Computed values

According to r²SCAN+D4, ZrI3 (P63/mcm) has an average volume per atom of 39.2 Å³/atom. Experimentally, it has a volume of 37.78 Å³/atom (diffraction). At the hybrid DFT (HSE06) level, CsVTeO6 (No. 46) shows a magnetization M of 0.00 μ_B/atom. At the hybrid DFT (HSE06) level, Re3BeAlSi4 (No. 8) shows a magnetization M of 0.00 μ_B/atom. At the hybrid DFT (HSE06) level, K2AuAs (No. 63) shows a calculated VBM–CBM gap of 1.51 eV. At the DFT (r2SCAN) level, ordered Zr1.5Ti0.5Sb (No. 115) shows an average volume per atom of 21.7 Å³/atom. According to DFT (r2SCAN), Zr2NbCN2 (No. 139) has an average volume per atom of 11.8 Å³/atom. According to r²SCAN+rVV10, from the optical spectrum, Lu3ScS2Cl4 (P3m1) has an intraband plasma energy ħω_p of 3.30 eV. At the DFT (r2SCAN) level, ZrCuSn (No. 186) shows a formation energy of -0.42 eV atom⁻¹. At the r²SCAN+rVV10 level, NaBN (No. 28) shows a magnetization M of 0.00 μ_B/atom. At the DFT (r2SCAN) level, SrNi2Si (No. 59) shows a formation energy of -0.51 eV atom⁻¹. According to DFT (r2SCAN), Sr2IrTaO6 (No. 14) has a formation energy of -2.68 eV atom⁻¹. At the DFT (r2SCAN) level, Zn2P2Se6 (P-1) shows a hole effective mass in the heaviest direction of 2.34 mₑ, an energy separation between the highest and second-highest valence bands at the VBM k-point of 0.51 eV, a smallest vertical gap to the next band up among states near the conduction band edge of 0.13 eV, a closest approach in energy of the top valence band to the next lower band around the VBM of 0.28 eV and an avg. in-plane m_h* from r2SCAN of 1.08 mₑ.